Computed values

Compound & Space group & Case & Method & Remark & Result & measured \\
\hline
ScBi$_{2}$FeO$_{6}$ & R3 & -1% isotropic strain within the (0001) plane & PBE & doubtful & electron effective mass 3.79 m_e & - \\
magnesite (magnesium carbonate) & - & - & PBE & without LO-TO splitting & highest phonon wavenumber at q = 0 (without LO–TO splitting) 1416 cm-1 & highest zone-centre phonon 1446 cm⁻¹ (single crystal, Raman) \\
TaNbSb$_{2}$ & Pc & - & PET-OMAD-S (machine-learned potential) & - & average volume per atom 20.7 A^3/atom & - \\
TiMoN$_{2}$ & P$\bar{3}$m1 & - & PET-OMAD-S (machine-learned potential) & - & lowest optical phonon frequency at Γ (imaginary shown as negative) 203.1 cm-1 & - \\
Ru4GeSi3 & R3 & - & MACE-MPA-0 (machine-learned potential) & - & lowest optical phonon frequency at Γ (imaginary shown as negative) 118.9 cm-1 & - \\
InGa3Al2N6 & Cm & - & LDA & doubtful: it includes the strain energy of another functional's geometry & ΔE$_{f}$ -0.91 eV/atom & - \\
Mg$_{2}$Zn$_{3}$S$_{4}$Se & R3m & - & PBEsol & - & electron effective mass 0.17 m_e & - \\
rocksalt rubidium hydride & - & +1.5% isotropic strain within the (001) plane & GW (G0W0 from PBE) & - & calculated direct band gap 5.131 eV & unstrained RbH (Fm-3m): optical gap 4.91 eV (at an unstated temperature, by optical transmission) \\